AgC4N3 (Ima2) | B1WC | threshold energy for strong absorption (10 per micrometer): 4.817 eV | reflectivity R(λ = 589 nm): 9.810 % | real part of the complex refractive index at 589 nm: 1.912 | 589 nm extinction coefficient: 0.000 | real part of the complex refractive index at 193 nm: 1.587 | 193 nm extinction coefficient: 1.512
GaCs2H4F (P4/mmm), cell parameters taken from Cs2AlH4F | RS-DDH | computed smallest direct gap: 3.870 eV | median optical excitation energy: 10.85 eV
CdZnAu2Mg4Ba2 (P4mm) | DFT (PBEsol) | formation energy from the elements: -0.4 eV atom⁻¹
Ni2PtCo (P4/mmm) | DFT (LDA) | density of states within about 0.2 eV of the Fermi energy: 1.476 states/eV per atom | spin polarisation in the vicinity of the Fermi level: -65.31 % | largest local magnetic moment (spin contribution): 1.688 Bohr magnetons | MCA energy (positive for easy-axis anisotropy): -0.445 meV per atom | MAE density (easy axis if positive): -6.099 MJ/m³ | orbital magnetic moment of the most magnetic element: 0.082 Bohr magnetons
Li4HF3 (Pm-3m), uniaxial strain ε = +0.75% along [111] | DFT (PBEsol) | m_e*: 1.24 mₑ
Cu6S5Se (C222) | DFT (r2SCAN) | mass per unit volume: 4.857 g/cm3 | average nearest-neighbour interatomic distance: 2.244 Å | unit cell dimension a: 5.248 Å | lattice constant b: 15.38 Å | cell length c: 5.256 Å | ⟨d_NN⟩ (Cu site, 4-fold coordination): 2.257 Å
Cd3HgS3Se (P4/mmm) | DFT (PBEsol) (remark: doubtful: two programs disagree under PBEsol) | 589 nm extinction coefficient: 0.401
Zr4HfAlN6 (C2/m), -0.5% biaxial strain in the (001) plane | HISS | density of states within about 0.4 eV of the Fermi energy: 0.195 states/eV per atom
BiOBr, nanosheet | SevenNet-0 (machine-learned potential) | mean 2D Young's modulus: 71.93 N/m
LuYN2 (P-3m1), +2.4% (0001) biaxial strain, out-of-plane dimension fixed | hybrid DFT (HSE06) | computed smallest direct gap: 1.681 eV | strain energy: 22.14 meV per atom | average in-plane stress (tensile positive): 9.791 GPa
BeHgGe2As4 (Ama2) | PET-OMAD-S (machine-learned potential) | Hill shear modulus: 34.23 GPa | E_Hill: 87.05 GPa | max. Γ phonon freq. (computed cell): 541.0 cm^-1 | energy relative to the I-42m ordering: 6.202 meV per atom | ν_H: 0.272 | speed of sound (longitudinal, polycrystalline): 4.220 km s⁻¹
InCd2SbO6 (R3) | MACE-MPA-0 (machine-learned potential) | Hill shear modulus: 58.77 GPa | E_Hill: 154.9 GPa | C11: 257.4 GPa | C12: 130.9 GPa | C13: 92.73 GPa | C33: 169.6 GPa
Pb3SeTe2 (P-3m1) | DFT (PBEsol) | computed smallest direct gap: 0.452 eV
B3AlP3As (Pmm2) | hybrid DFT (HSE06) | computed smallest direct gap: 0.803 eV
LuCa3NP2 (Immm) | MACE-MPA-0+D3(BJ) (machine-learned potential) | formation energy from the elements: -1.3 eV atom⁻¹
B-type Sc2O3, at p = 6 GPa | DFT (PBEsol) | volume: 11 A^3/atom; vs experiment: Sc2O3 (Ia-3) at ambient pressure: volume = 11.92 Å³/atom (diffraction)
TaZrHfS6, nanosheet, under an in-plane biaxial strain of -1.2% | DFT (LDA) | density of states within about 0.2 eV of the Fermi energy: 0.325 states/eV per atom
Cu5AgNi2 (C2/m), (010) biaxial strain, ε = +2% | PET-OMat-S (machine-learned potential) | strain energy: 7.334 meV per atom | average in-plane stress (tensile positive): 4.700 GPa
NiAs-type MgTe (P63/mmc), uniaxial strain ε = -1% along [11-20] | hybrid DFT (HSE06) | m_e*: 0.27 mₑ
Mg3Ir4Si (I4/mmm) | DFT (r2SCAN) | formation energy from the elements: -0.5 eV atom⁻¹
Sc4Ag2HgAl (R-3m) | DFT (r2SCAN) | volume: 20 A^3/atom
Pd9CrSc2 (P4/mmm) | DFT (PBEsol) | mass per unit volume: 10.20 g/cm3 | average nearest-neighbour interatomic distance: 2.732 Å | unit cell dimension a: 3.902 Å | cell length c: 11.76 Å | ⟨d_NN⟩ (Pd site, 12-fold coordination): 2.764 Å
Mn2Ge (P63/mmc), -2% uniaxial strain along [0001] | PET-OMat-S (machine-learned potential) | volume: 13 A^3/atom
MoCo3SiGe3 (P1), at 5 GPa | BEEF-vdW | volume: 13 A^3/atom
K2InH5 (P4/mmm) | DFT (LDA) | formation energy from the elements: -0.2 eV atom⁻¹
RuBaF6 (R-3m) | SevenNet-0 (machine-learned potential) | C44: 11.12 GPa | ν_H: 0.368 | speed of sound (longitudinal, polycrystalline): 3.614 km s⁻¹ | transverse elastic wave velocity in the polycrystal: 1.653 km s⁻¹ | Debye temperature from elastic constants: 223.0 K
TaAs2 (C2/m), -1.5% uniaxial strain along [010] | SOGGA | strain energy: 2.620 meV per atom | uniaxial stress σ (positive in tension): -3.251 GPa
Fe2CoPd8 (C2/m) | SevenNet-l3i5 (machine-learned potential) | Hill shear modulus: 50.71 GPa | E_Hill: 136.5 GPa | ν_H: 0.346 | speed of sound (longitudinal, polycrystalline): 4.492 km s⁻¹ | transverse elastic wave velocity in the polycrystal: 2.179 km s⁻¹ | Debye temperature from elastic constants: 299.4 K
Al8Ga2P4Sb5As (C2), +2% (001) biaxial strain, out-of-plane dimension fixed | hybrid DFT (HSE06) | computed bandgap energy: 1.3 eV
Sn6GeC5 (P3m1) | DFT (r2SCAN) | mass per unit volume: 6.350 g/cm3 | average nearest-neighbour interatomic distance: 2.097 Å | unit cell dimension a: 3.351 Å | cell length c: 22.72 Å | ⟨d_NN⟩ (C site, 4-fold coordination): 1.988 Å
C6H12S2 (P-1) | rVV10 (remark: doubtful) | direction-averaged hole mass m_h (harmonic mean): 4.874 mₑ
PbMgKCs (Ama2) | hybrid DFT (HSE06) | computed smallest direct gap: 0.441 eV